Simulation summary

## Cl1 Mg1 O4 Ru1 in C2/m, no. 12
r2SCAN results
remark: doubtful: two programs disagree under PBEsol
lattice constant a: 8.771 Å
∠(a, c) of the conventional cell: 116.9 deg

## AgZn2GaSe4 in I-42m
HSE06 results
lattice constant a: 5.852 Å
cell parameter along the c axis: 11.26 Å
calculated density: 5.375 g/cm^3
average nearest-neighbor distance: 2.462 Å
shortest bond length from Zn to its first coordination sphere: 2.483 Å
maximum distance from Zn to its first-shell neighbors: 2.483 Å
experiment: a = 5.724, c = 11.337 Å (polycrystal, powder X-ray diffraction)